First-principles data

According to HSE, In1 S1 Sb1 (Pnma, #62) has a calculated direct gap E<sub>g</sub>^dir of 1.85 eV.
According to HSE, In4 S1 Se2 (Pnnm, #58) has a calculated direct gap E<sub>g</sub>^dir of 0.64 eV.
At the HSE level, CuCdGaS3 (Cm) shows a calculated direct gap E<sub>g</sub>^dir of 1.41 eV, a density of 4.51 g cm⁻³ and an energy relative to the most stable decomposition products of 29 meV atom⁻¹.
According to HSE, WO3 (Fd-3m) has a calculated direct gap E<sub>g</sub>^dir of 4.27 eV. When WO3 (P21/c) is measured, the smallest direct gap is 3.5 eV (direct optical gap, photoelectrochemical).
At the HSE level, B3 Be2 C2 N7 (P1, #1) shows a calculated direct gap E<sub>g</sub>^dir of 3.80 eV.
At the HSE level, Ge1 Mg3 N5 Sb1 (P2<sub>1</sub>, #4) shows a calculated direct gap E<sub>g</sub>^dir of 2.77 eV.
According to HSE, Cs4B6Sb11 (R3) has a calculated direct gap E<sub>g</sub>^dir of 1.10 eV, a density of 4.23 g cm⁻³ and an energy relative to the most stable decomposition products of 46 meV atom⁻¹.
At the HSE level, CdSb2 (Pna21) shows a calculated direct gap E<sub>g</sub>^dir of 1.22 eV.
At the HSE level, MgCd3Te8 (R-3) shows a calculated direct gap E<sub>g</sub>^dir of 1.42 eV.
According to HSE, Ge2SeS (P21/m) has a calculated direct gap E<sub>g</sub>^dir of 1.60 eV and a calculated band gap in the presence of spin-orbit coupling of 1.41 eV. Measurements on Ge2SeS (alloy, Pnma) find a smallest direct gap of 1.38 eV (polarised absorption and photoreflectance) and a band gap of 1.28 eV (optical absorption).
At the HSE level, B1 Li1 O2 (P2<sub>1</sub>, #4) shows a calculated direct gap E<sub>g</sub>^dir of 7.23 eV. As measured, B1 Li1 O2 (P21/c) has an optical gap of 7.56 eV (vacuum-UV transmission cutoff).
According to r²SCANh, Ge2 Ni1 O7 Si1 (P1, #1) has a calculated direct gap E<sub>g</sub>^dir of 4.60 eV, a calculated band gap in the presence of spin-orbit coupling of 4.55 eV, a density of 5.00 g cm⁻³ and an energy relative to the most stable decomposition products of 59 meV atom⁻¹.
According to HSE, As2 Ba1 Ce1 (R-3m, #166) has a calculated direct gap E<sub>g</sub>^dir of 1.19 eV.
According to HSE, Ge1 Hf3 O8 (I-42m, #121) has a calculated direct gap E<sub>g</sub>^dir of 6.57 eV.
According to HSE, Mg2 S1 Se1 (R-3m, #166) has a calculated direct gap E<sub>g</sub>^dir of 3.74 eV and a calculated band gap in the presence of spin-orbit coupling of 2.77 eV.
According to HSE, LiAlSi2N4 (Pc) has a calculated direct gap E<sub>g</sub>^dir of 6.30 eV.
At the HSE level, O29 Sc6 Si10 (C2, #5) shows a calculated direct gap E<sub>g</sub>^dir of 6.69 eV.
According to r²SCANh, Ge2Si (P42/ncm) has a calculated direct gap E<sub>g</sub>^dir of 2.13 eV, a calculated band gap in the presence of spin-orbit coupling of 1.33 eV, a density of 4.28 g cm⁻³ and an energy relative to the most stable decomposition products of 51 meV atom⁻¹.
According to HSE, Al4GeAs2Se (I-4) has a calculated direct gap E<sub>g</sub>^dir of 1.75 eV.
At the HSE level, As1 Na2 Pr1 S3 Se1 (P2<sub>1</sub>, #4) (remark: 4f levels left out) shows a calculated direct gap E<sub>g</sub>^dir of 2.11 eV and a calculated band gap in the presence of spin-orbit coupling of 1.92 eV.
According to PBE0, Ba1 Ga4 Nb4 O24 Sr7 (P3m1, #156) has a calculated direct gap E<sub>g</sub>^dir of 5.62 eV, a calculated band gap in the presence of spin-orbit coupling of 5.61 eV, a density of 5.86 g cm⁻³ and an energy relative to the most stable decomposition products of 43 meV atom⁻¹.
According to r²SCANh, Al1 Ga1 Ge2 Si4 Te2 (R3m, #160) has a calculated direct gap E<sub>g</sub>^dir of 1.62 eV, a density of 4.05 g cm⁻³ and an energy relative to the most stable decomposition products of 29 meV atom⁻¹.
At the HSE level, As4 Rb5 Ta1 Tl2 (Pnma, #62) shows a calculated direct gap E<sub>g</sub>^dir of 2.11 eV.
At the HSE level, Cu2Ti3Nb2O12 (C2) shows a calculated direct gap E<sub>g</sub>^dir of 2.63 eV, a density of 4.20 g cm⁻³ and an energy relative to the most stable decomposition products of 11 meV atom⁻¹.
According to HSE, Cs2Rb2Mg3Br4Cl6 (Cmce) has a calculated direct gap E<sub>g</sub>^dir of 5.85 eV and a calculated band gap in the presence of spin-orbit coupling of 5.69 eV.
At the r²SCAN level, Ba1 O4 Ru2 (Pmmn, #59) shows a calculated direct gap E<sub>g</sub>^dir of 0.70 eV.
At the r²SCAN+U level, Bi2 O7 Ti2 (P4<sub>1</sub>2<sub>1</sub>2, #92) shows a calculated direct gap E<sub>g</sub>^dir of 3.11 eV. In the lab, Bi2 O7 Ti2 (Fd-3m) shows a band gap of 3.0 eV.
According to HSE, B1 O4 Ta1 (I4<sub>1</sub>/a, #88) has a calculated direct gap E<sub>g</sub>^dir of 4.92 eV, a density of 8.78 g cm⁻³ and an energy relative to the most stable decomposition products of 223 meV atom⁻¹. As measured, B1 O4 Ta1 (behierite, I41/amd) has a density of 7.86 g/cm³.
According to HSE, Al1 O2 Tl1 (R32, #155) has a calculated direct gap E<sub>g</sub>^dir of 3.71 eV and a calculated band gap in the presence of spin-orbit coupling of 3.07 eV.
According to HSE, Hf1 O4 Ti1 (P2<sub>1</sub>2<sub>1</sub>2<sub>1</sub>, #19) has a calculated direct gap E<sub>g</sub>^dir of 4.19 eV and a calculated band gap in the presence of spin-orbit coupling of 4.19 eV. In the lab, Hf1 O4 Ti1 (orthorhombic, Pbcn) shows an optical gap of 3.42 eV (film, annealed, indirect allowed transition, XPS Hf:Ti 0.38:0.62, optical absorption).
At the HSE level, CsSbTe4 (P21/c) shows a calculated direct gap E<sub>g</sub>^dir of 0.52 eV and a calculated band gap in the presence of spin-orbit coupling of 0.37 eV.
According to HSE06+D3, TlInSe2 (R-3m) has a calculated direct gap E<sub>g</sub>^dir of 1.13 eV, a density of 7.70 g cm⁻³ and an energy relative to the most stable decomposition products of 15 meV atom⁻¹. In experiments on TlInSe2 (TlSe type, I4/mcm), the smallest direct gap is 1.36 eV (single crystal, forbidden direct transition, extrapolated to zero pressure, optical absorption). In experiments on TlInSe2 (tetragonal, I4/mcm), the density is 7.18 g/cm³ (single crystal, 293 K).